DFT results

crystal & space group & case & method & remark & result & experiment \\
\hline
tetragonal NiPtRu$_{2}$ & P4mm & (110) face, 9.5 Å film & DFT (r2SCAN) & doubtful: it includes the strain energy of another functional's geometry & surface energy 2.68 J/m² & - \\
rhombohedral TaSiC$_{2}$ & R3m & - & DFT (PBEsol) & without LO-TO splitting & highest zone-center phonon frequency 719 cm⁻¹ & - \\
Au & Fm-3m & - & PET-MAD-S 1.6 (machine-learned potential) & - & bulk modulus 118 GPa & bulk modulus 173.2 GPa (300 K) \\
wurtzite AlP & P63mc & (11-20) surface, 11.7 Å film & PBE0@PBE & - & computed band gap 3.25 eV & bulk AlP (F-43m): band gap 2.45 eV (300 K) \\
monoclinic Ga$_{4}$PAs$_{3}$ & Cm & (010) face, 10.1 Å film & HSE06@PBE & - & computed smallest direct gap 1.608 eV & Ga4PAs3 (alloy, F-43m): band gap 1.72 eV (film, photoluminescence) \\
orthorhombic Pb$_{3}$Se$_{2}$Te & Immm & neutral Pb-site vacancy ($\mathrm{V_{Pb}}$) (site 2 of 2), 30-atom cell, from the pure elements & WC & doubtful: it includes the strain energy of another functional's geometry & formation energy 2.10 eV & - \\
ZnWO4 & P2/c & (001) surface, 10.0 Å film & LAK & doubtful: it includes the strain energy of another functional's geometry & surface energy 1.03 J/m² & - \\
tetragonal Hf$_{2}$MgN$_{3}$I & P4/mmm & Zn dopant on a Mg site ($\mathrm{Zn_{Mg}}$), 1 in 4 & DFT (PBE) & - & lattice constant a 3.170 Å; lattice constant c 10.60 Å; mean distance from the doped site to its 6 nearest neighbours 2.259 Å; change in volume per atom -0.084 % & - \\
K2S & Fm-3m & (111) surface, 17.2 Å film & DFT (r2SCAN) & - & electron affinity 0.76 eV & - \\
orthorhombic chromic anhydride (CrO$_{3}$) & Ama2 & Cl dopant on an O site ($\mathrm{Cl_{O}}$) (site 2 of 3), 1 in 24 & DFT (r2SCAN) & - & net spin moment of the cell 1 μB; largest spin moment on one atom 1.047 μB & - \\
orthorhombic TiSi$_{2}$O$_{6}$ & C222 & - & hybrid DFT (HSE06) & - & computed band gap 5.82 eV & - \\
Cd3SeTe2 & P3m1 & neutral Se vacancy, 24-atom cell, from the pure elements & PET-OMat-S+D3(BJ) (machine-learned potential) & - & formation energy 2.56 eV & - \\
AgAlTe2 & Pm & Cd substituting for Ag (site 2 of 4), 1 in 8 & DFT (PBEsol) & - & lattice constant a 7.455 Å; lattice constant b 7.793 Å; lattice constant c 7.493 Å; mean distance from the doped site to its 5 nearest neighbours 2.910 Å; change in volume per atom 0.817 % & - \\
orthorhombic Pt$_{2}$RhIrO$_{8}$ & Immm & - & SCAN & - & net magnetic moment 0.10 μB per atom & - \\
niccolite (nickel monoarsenide) & - & (11$\bar{2}$0) face, 9.1 Å film & revPBE & - & work function 4.65 eV & - \\
orthorhombic Cd$_{3}$Se$_{2}$S & Imm2 & - & PET-MAD-S 1.6 (machine-learned potential) & - & volume 27.6 Å³ per atom & - \\
hexagonal aluminium nitride (AlN) & P$\bar{6}$m2 & free-standing 2D crystal, 1 layer & PET-OMat-S (machine-learned potential) & doubtful: it includes the strain energy of another functional's geometry & formation energy -0.94 eV per atom & - \\
monoclinic Bi$_{2}$Na$_{2}$S$_{3}$Te & Cm & - & RPBE & - & mean electron effective mass 0.23 electron masses & - \\
rhombohedral GeCSi$_{6}$ & R3 & - & GFN1-xTB (tight binding) & - & volume 17.6 Å³ per atom & - \\
tetragonal AgRbO & I4/mmm & Pb dopant on an Ag site ($\mathrm{Pb_{Ag}}$), 1 in 12 & DFT (PBEsol) & doubtful: the moment doesn't fit the electron count, so bands are partly filled on this k-mesh & net spin moment of the cell 0.754 μB; largest spin moment on one atom 0.144 μB & - \\
rhombohedral indium gallium zinc oxide (InGaZnO$_{4}$) & R3m & neutral In-site vacancy ($\mathrm{V_{In}}$), 28-atom cell & DFT (PBEsol) & - & net spin moment of the cell 3.001 μB; largest spin moment on one atom 0.423 μB & - \\
rhombohedral Pb$_{5}$S$_{3}$Se$_{2}$ & R$\bar{3}$m & (11$\bar{2}$0) face, 8.5 Å film & DFT (r2SCAN) & - & ionization potential 4.79 eV & - \\
ZnAl2O4 & Cmcm & In substituting for Zn, 1 in 6 & DFT (PBEsol) & - & substitution energy 2.46 eV & - \\
orthorhombic platinum monosilicide & - & - & DFT (PBE) & - & density of states within about 0.2 eV of the Fermi level 0.230 states/eV per atom & - \\